{"compound": "La2SiO2", "space_group": "I4/mmm", "system": "no spin", "method": "r2SCAN meta-GGA", "modulus of rigidity [GPa]": 29.5, "Young's modulus [GPa]": 75.7}
{"compound": "Li2Si2O5", "space_group": "Ccc2", "measured": "Young's modulus = 122 GPa (polycrystal, 295 K, ultrasonic resonance); Li2Si2O5 (amorphous): shear modulus = 30 GPa", "method": "r2SCAN+rVV10", "modulus of rigidity [GPa]": 52, "Young's modulus [GPa]": 130}